Simulation summary

When CmTaO4 (space group C2/c) is calculated with DFT (r2SCAN), the volume is 13.1 Å³/atom.

When RbFeF3 (space group Cmmm) is calculated with r2SCAN+U, the lead of parallel spins with both orders on one structure is -37.7 meV per magnetic atom, the change of the lead of parallel spins for each 1% more volume is 1.58 meV per magnetic atom, the excess volume of parallel spins over the opposed order is 0.45 %, the size of the moments with parallel spins over that in the opposed order is 1.01, the share of the antiparallel order's lead that 1% more volume takes away is 4.2 % and the lead of the antiparallel order, with both orders on one structure is 38 meV per magnetic atom.

When Li2Sr (space group P63/mmc) is calculated with DFT (r2SCAN), the formation energy is -0.01 eV/atom.

When dicesium trisulfide (Cs2S3) (space group Cmc21) is calculated with DFT (PBE), the volume is 36.9 Å³/atom. Experimentally, Cs2S3 (Cmc21) has a volume of 34.21 Å³/atom (diffraction).

We ran G0W0 from HSE06 on alpha-dilithium oxide and found that its least direct gap by G0W0 from HSE06 is 9.17 eV and its excess of the least direct gap over the band gap by G0W0 from HSE06 is 0.53 eV.

When Tl3Bi2O4Cl3 (space group P4/mmm) is calculated with r2SCAN+rVV10, the density is 8.24 g/cm³, the energy above competing phases is -10 meV/atom and the cohesive energy is 3.54 eV/atom.

When KCr2O4 (space group P21/m) is calculated with DFT (r2SCAN), the calculated band gap is 0.00 eV.

When LiScPb (space group F-43m) is calculated with r2SCANh, the formation energy is -0.42 eV/atom.

We ran hybrid DFT (HSE06) on NaYSe2 (space group P2/m) and found that its calculated least direct gap is 1.79 eV.

When Ti2Ga2Al3Ge (space group P-4m2) is calculated with DFT (r2SCAN), the formation energy is -0.44 eV/atom.

We ran hybrid DFT (HSE06) on AgGaP2Se6 (space group P-31c) and found that its calculated band gap is 1.36 eV. Experimentally, AgGaP2Se6 (β, trigonal) has a band gap of 1.91 eV.

When K3Ni2F8 (space group Pmma) is calculated with hybrid DFT (HSE06), the largest atomic moment is 1.72 μB, the magnetisation is 0.00 T and the lead of parallel spins over the best other order is -54 meV per magnetic atom.

When K2FeVF6 (space group I4/mmm) is calculated with r2SCAN+U, the density is 3.52 g/cm³ and the energy above competing phases is 16 meV/atom.

We ran DFT (PBE) on AgRuF8 (space group P4/nmm) and found that its density is 2.78 g/cm³, its energy above competing phases is 17 meV/atom, its cohesive energy is 3.32 eV/atom and its states at Fermi level is 1.20 per eV per atom.

We ran r2SCAN+rVV10 on K2ZnO2 (space group Ibam) and found that its bulk modulus is 55 GPa.

We ran r2SCAN+U on Fe2W3O12 (space group Pbcn) and found that its magnetic moment is 0.00 μB/atom.

We ran DFT (r2SCAN) on MgInGaTe4 (space group I-4) and found that its electronic permittivity by r2SCAN is 7.42.

We ran DFT (PBE) on rubidium hexafluorotantalate(V) (RbTaF6) (space group P63mc) and found that its magnetic moment is 0.00 μB/atom.

We ran DFT (r2SCAN) on K3FeO3 (space group C2/m) and found that its magnetic moment is 0.00 μB/atom.

We ran hybrid DFT (HSE06) on Ti2O3(SO4) (space group C2/m) and found that its volume is 13.7 Å³/atom.

We ran DFT (PBEsol) on MnGeO4 (space group I41md) and found that its density is 5.72 g/cm³.

When GdScCu4 (space group Pmma) is calculated with DFT (PBE), the density is 7.30 g/cm³, the energy above competing phases is 20 meV/atom, the cohesive energy is 3.89 eV/atom and the states at Fermi level is 0.67 per eV per atom.

When (H3O)2LiAl3F12 (space group R-3m) is calculated with GW (G0W0 from r2SCAN), the calculated band gap is 12.80 eV.

When MnFeO3 (space group Cc) is calculated with hybrid DFT (HSE06), the calculated least direct gap is 2.81 eV and the density is 5.22 g/cm³. Experiment gives MnFeO3 (bixbyite, Ia-3) a density of 4.945 g/cm³.